When palladosilicide (palladium silicide) (ε_biax = +2% in the (10-10) plane, all other strains zero) is calculated with mBEEF, the N(E) within ~0.2 eV of EF is 0.211 states/eV per atom.
When an atomically thin sheet of GaB3N2P2 (uniaxially strained in-plane by +2%, normal to a shortest lattice vector, remaining dimensions unchanged) is calculated with GFN1-xTB (tight binding), the strain energy is 3.801 meV/atom and the 2D uniaxial stress σ (positive in tension) is 2.859 N/m.
We ran DFT (PBEsol) on cubic PdRb2H6 [Fm-3m] ((001) biaxial strain, ε = +1%) and found that its strain energy is 0.268 meV/atom and its ⟨σ∥⟩ (tension positive) is 0.260 GPa.
We ran DFT (PBEsol) on tetragonal Zn2Ir2TiHfMg2 [P-4m2] and found that its N(E) within ~0.2 eV of EF is 0.656 states/eV per atom, its Hill-averaged shear modulus GH is 53.59 GPa, its VRH-averaged elastic modulus E is 143.2 GPa, its elastic constant C11 is 237.6 GPa, its elastic constant C12 is 69.70 GPa and its elastic constant C13 is 128.5 GPa.
We ran TASK on InAl5SbAs5 [P3m1] and found that its lowest photon energy hν with α ≥ 10 μm⁻¹ is 3.511 eV, its reflectivity at 589 nm is 24.13 %, its index of refraction at 589 nm is 2.931, its absorption index k at 589 nm is 0.012, its index of refraction at 193 nm is 2.013 and its absorption index k at 193 nm is 2.688.
We ran SevenNet-0 (machine-learned potential) on monoclinic Ga6PAs5 [C2] (+1% [100] uniaxial strain) and found that its mean atomic volume is 23 Å3/atom.
We ran OFR2 on tetragonal Ga2Cd [I4/mmm] (cell parameters taken from InGa2) and found that its N(E) within ~0.2 eV of EF is 0.404 states/eV per atom and its average vF is 11.61 10⁵ m/s.
When orthorhombic AgInTe2 (silver indium telluride) [Pca21] is calculated with r2SCAN meta-GGA, the configurational energy (Pna21 ordering taken as zero) is 59.66 meV/atom.
We ran PET-OMAD-S (machine-learned potential) on orthorhombic MoHf2As6 [C222] and found that its Hill-averaged shear modulus GH is 54.13 GPa, its VRH-averaged elastic modulus E is 142.5 GPa, its VRH Poisson's ratio is 0.316, its polycrystalline P-wave velocity is 4.524 km/s, its transverse elastic wave velocity in the polycrystal is 2.345 km/s and its Debye temperature from elastic constants is 304.4 K.
When trigonal TaSn2Sc3Ca3O14 [P321] is calculated with DFT-LDA (remark: doubtful: it includes the strain energy of another functional's geometry), the formation energy per atom is -3.1 eV atom⁻¹.
When orthorhombic Cu2BeSiSe4 [Amm2] is calculated with BEEF-vdW, the mean atomic volume is 21 Å3/atom.
We ran OFR2 on monoclinic Sc3AsS [P21/m] and found that its N(E) within ~0.2 eV of EF is 0.591 states/eV per atom.
We ran PET-OMat-S (machine-learned potential) on orthorhombic Sb2Te3 (antimony tritelluride) [Fdd2] (remark: doubtful: it relaxed to a cell whose proportions differ from the given one's by over 8%; without LO-TO splitting) and found that its ω_max(Γ) is 157 cm⁻¹. Experimentally, Sb2Te3 (rhombohedral, R-3m) has a highest zone-centre phonon of 165 cm⁻¹ (Raman spectroscopy).
We ran r2SCAN meta-GGA on PbSb2O6 [P-31m] (at 7.5 GPa) and found that its mean atomic volume is 14 Å3/atom. When PbSb2O6 (P-31m) at ambient pressure is measured, the volume is 14.49 Å³/atom (diffraction).
When monoclinic Ga2In2Te3O3 [Cm] is calculated with r2SCAN+D3(BJ), the N(E) within ~0.2 eV of EF is 0.070 states/eV per atom.
We ran WC on orthorhombic Ti2NaO4 [Imm2] and found that its mean atomic volume is 12 Å3/atom. As measured, Ti2NaO4 (Pnma) has a volume of 10.51 Å³/atom (diffraction).
When NaTiSe2 [C2/c] is calculated with r2SCAN meta-GGA, the mass per unit volume is 4.051 g/cm^3, the avg. NN distance rNN is 2.592 Å, the length of lattice vector a is 8.081 Å, the b is 8.659 Å, the cell parameter along the c axis is 6.453 Å and the lattice angle β of the conventional cell is 123.8 °.
We ran DFT (PBEsol) on tetragonal CoNi6Si7 [P4/mmm] (cell parameters taken from Ru6CoSi7) and found that its N(E) within ~0.4 eV of EF is 0.482 states/eV per atom.
We ran TM on tetragonal Ag5TaMg4 [P4/mmm] (remark: doubtful: it relaxed to a cell whose proportions differ from the given one's by over 8%) and found that its mean atomic volume is 17 Å3/atom.
When cubic PbV12As3 [Fm-3] is calculated with PET-MAD-S 1.6 (machine-learned potential), the minimum optical phonon frequency ω_min at the Γ point (imaginary modes negative) is 116.8 cm⁻¹.
When tetragonal CSe2 (carbon diselenide) [P42/mnm] is calculated with GW (G0W0@r2SCAN), the calculated E_gap is 4.2 eV.
We ran HSE06 hybrid DFT on In5Ga3P4As4 [Cm] (+1.5% biaxial strain in the (010) plane, other dimensions held) and found that its calculated minimum direct energy gap is 0.792 eV, its strain energy is 7.144 meV/atom and its ⟨σ∥⟩ (tension positive) is 2.312 GPa.
We ran HISS on cubic AlCo4U [F-43m] and found that its calculated E_gap is 0.0 eV.
We ran SevenNet-0 (machine-learned potential) on orthorhombic AgPdCa [Imma] and found that its minimum optical phonon frequency ω_min at the Γ point (imaginary modes negative) is 40.64 cm⁻¹.